DFT results

FePt [Amm2] | r2SCAN+rVV10 (remark: doubtful: it includes the strain energy of another functional's geometry) | formation energy: -0.23 eV/atom; vs experiment: FePt (P4/mmm): formation enthalpy -46 kJ/mol (high-temperature direct synthesis calorimetry)
AlCu₂BS₄ [I4̄, #82], (001) plane strained biaxially by +1.6% | optB88-vdW (remark: without LO-TO splitting) | highest zone-center phonon frequency: 573 cm-1